Computed values

In$_{2}$BP$_{3}$O$_{12}$ in P6$_{3}$/m, no. 176; vdW-DF-cx; atomic volume 12.6 Å³/atom; vs experiment: volume = 12.42 Å³/atom (293 K, diffraction)
AlCuTe$_{2}$ in I$\bar{4}$2d, no. 122; r2SCAN0; atomic volume 27.3 Å³/atom
CuAl2-type FeGe$_{2}$; MS2; atomic volume 13.7 Å³/atom
Heusler GaTiNi$_{2}$; rev-vdW-DF2; atomic volume 12.6 Å³/atom; vs experiment: volume = 12.71 Å³/atom (diffraction)